First-principles data

TeO2 in P212121 was studied in G0W0 with the Bethe-Salpeter equation (from r²SCAN), where its lowest zero-momentum exciton energy EX (G0W0/BSE) equals 4.52 eV and its calculated exciton binding energy Eb accounted for in the optical band gap equals 0.34 eV.
Sc6FeSb2 (scandium iron antimonide) in P-62m was studied in the RPA on the rivals' mixture (on r²SCAN's orbitals), where its energy above the mixture of competing phases (RPA) equals -3 meV/atom.
Within DFT (r2SCAN), Hf4GaN2 (hafnium gallium nitride) in Cmcm is found to have a minimum over directions of the r2SCAN phonon-limited resistivity ρ at 300 K of 19.89 micro-ohm cm.
In experiments on CuCrO2 (3-layer polytype, R-3m), the highest zone-centre phonon is 703 cm⁻¹ (powder, Raman). Within hybrid DFT (HSE06), 2H delafossite copper(I) chromite is found to have a HSE06 maximum zone-center phonon frequency without the non-analytical term correction of 757 cm-1, an IR intensity of the strongest mode (HSE06) of 1614 km/mol per formula unit, a summed intensity of all IR-active modes per unit volume with the HSE06 hybrid functional of 48.66 km/mol per Å³, a fraction of the total IR intensity in the strongest line (HSE06) of 76 % and a position of the strongest IR peak (HSE06) of 500 cm-1.
Within r²SCAN+U, γ-Fe2WO6 (remark: without LO-TO splitting) is found to have a maximum zone-center phonon frequency (no LO-TO splitting) of 848 cm-1.
NaCd2InTe4 in I-42m was studied in a model fitted to full electron-phonon transport (PBEsol, on bands fitted to HSE06's, with spin-orbit coupling), where its peak thermoelectric power factor for electron doping equals 7.2 μW/(cm K²).
Within DFT (r2SCAN), HfTi4N4 (hafnium titanium nitride) in C2/m is found to have an ω_log (r2SCAN) of 31.2 meV, a London magnetic penetration depth of the defect-free crystal from r2SCAN of 75 nm, a clean-limit coherence length (r2SCAN) of 25 nm, a r2SCAN superconducting gap anisotropy on the Fermi surface of 61 % and a λ⟨ω²⟩ (r2SCAN) of 1177 meV².
Within DFT (r2SCAN), the (101) surface plane of SrZrSe3 (strontium zirconium selenide) in Pnma is found to have an ionization potential of 5.58 eV.
Within HSE06 with independent particles, at long wavelengths, antiperovskite Sr3GeO in Pnma (wavelength: 589) is found to have a zero-frequency refractive index n(0) from HSE06 bands in the IPA of 3.26 and a static birefringence Δn (HSE06, IPA) of 0.015.
The (0001) surface of MgZrO3 in R-3 was studied in DFT (r2SCAN), where its ionization potential equals 6.13 eV.
the Tb-Pd-Cu compound TbPd2Cu3 in P6/mmm was studied in Meep, on r²SCAN, where its extinction ratio of the wire-grid polariser at a wavelength of 365 nm equals 23.2 dB and its pass-axis transmittance of the wire grid at 365 nm equals 66 %.
Within phonons alone in r²SCAN, at 300 K, ZrNbC2 in R-3m is found to have an electronic mean free path ℓ at T = 300 K calculated with r²SCAN of 5.0 nm.